First-principles data

Compound, Symmetry, System, Theory, Remark, Result, measured
CsTlHfF6, No. 149, -, GGA-PBEsol, -, volume 23.7 Å³ per atom, -
CsRb2LuI6, No. 146, -, r2SCAN meta-GGA, -, energy of formation -1.81 eV per atom, -
PbSnSSe, No. 160, -1% isotropic strain within the (0001) plane, mBJ, -, theoretical smallest direct gap 0.390 eV, -
Cu5AgSi, No. 123, -, HSE06 hybrid DFT, -, density of states within about 0.2 eV of the Fermi level 0.245 states/eV per atom, -
WNbC2, No. 25, -, HISS, -, lowest optical phonon at the zone centre (negative if imaginary) 174.7 cm⁻¹, -
Sr4As2ClBr, No. 10, +2% isotropic strain within the (100) plane, GGA-PBEsol, -, static permittivity 15.8, -
Ag2ZnSiS4, I-42m, -, GGA-PBEsol, without LO-TO splitting, top optical phonon 501 cm⁻¹, -
L10 VPt, -, +1% isotropic strain within the (001) plane, MEAM (force field), without LO-TO splitting, top optical phonon 498 cm⁻¹, -
GaBr2I, P63/mmc, -, DFT-LDA, doubtful: it relaxed to a cell whose proportions differ from the given one's by over 8%, mean electron mass 0.38 electron masses, -
LaPtSi2, No. 166, -, vdW-DF3-opt1, -, density of states within about 0.2 eV of the Fermi level 0.376 states/eV per atom; mean Fermi velocity 5.682 10⁵ m/s, -
Ta2HfW3, No. 65, in the unit cell of Ta2NbW3, SOGGA11, -, density of states within about 0.2 eV of the Fermi level 0.941 states/eV per atom, -
NiAs-type SnCu, No. 194, -, DFT-LDA, -, volume 17.8 Å³ per atom, volume 19.33 Å³/atom (diffraction)
V2Ga, No. 139, -, r²SCAN+D3(BJ), -, "density of states within about 0.2 eV of the Fermi level 0.832 states/eV per atom; mean Fermi velocity 2.901 10⁵ m/s; Drude plasma energy (mean over directions) 4.074 eV; Drude plasma energy (in the basal plane) 4.767 eV; resistivity times mean free path, ρλ (mean over directions) 10.10 10⁻¹⁶ Ω m²; resistivity times mean free path, ρλ (in the basal plane) 7.337 10⁻¹⁶ Ω m²", -
ScZr3N4, No. 65, -, HSE06 hybrid DFT, -, theoretical band gap 0.00 eV, -
TiTaInC, No. 187, in the unit cell of TiVInC, BLYP, -, theoretical band gap 0.00 eV, -
Hf3ZrGe4Sb4, No. 107, at 2 GPa, GGA-PBEsol, -, volume 19.9 Å³ per atom, -
ZrTiLiIn, P4mm, -, DFT-LDA, -, density of states within about 0.2 eV of the Fermi level 0.547 states/eV per atom, -
CuInAlGa3O8, No. 160, -, MACE-MPA-0 (machine-learned potential), -, transverse speed of sound in a polycrystal 3.214 km/s; elastic Debye temperature 481.7 K, -
La2PTe, No. 166, -, r2SCAN meta-GGA, -, resistivity at 300 K 31.5 μΩ cm, -
Pb4SSe2Te, No. 160, at 3 GPa, PET-OMAD-S (machine-learned potential), without LO-TO splitting, top optical phonon 200 cm⁻¹, -
body-centered tetragonal In, -, +1.5% isotropic strain within the (100) plane, r²SCAN+SOC, -, volume 26.7 Å³ per atom, unstrained In (I4/mmm): volume 26.14 Å³/atom (diffraction)
Pb5S4Se, C2/m, -, r2SCAN meta-GGA, without LO-TO splitting, top optical phonon 217 cm⁻¹, -
SrZn2P4, No. 139, -, GGA-PBEsol, -, density of states within about 0.2 eV of the Fermi level 0.269 states/eV per atom; elastic constant C11 127.7 GPa; elastic constant C12 31.57 GPa; elastic constant C13 56.71 GPa; elastic constant C33 91.86 GPa; elastic constant C44 -2.66 GPa, -
Ga2AlP2As, P3m1, +3.6% biaxial strain in the (0001) plane, r²SCAN+D3(BJ), -, "energy relative to the unstrained cell 31.01 meV/atom; mean in-plane stress, positive in tension 6.199 GPa", -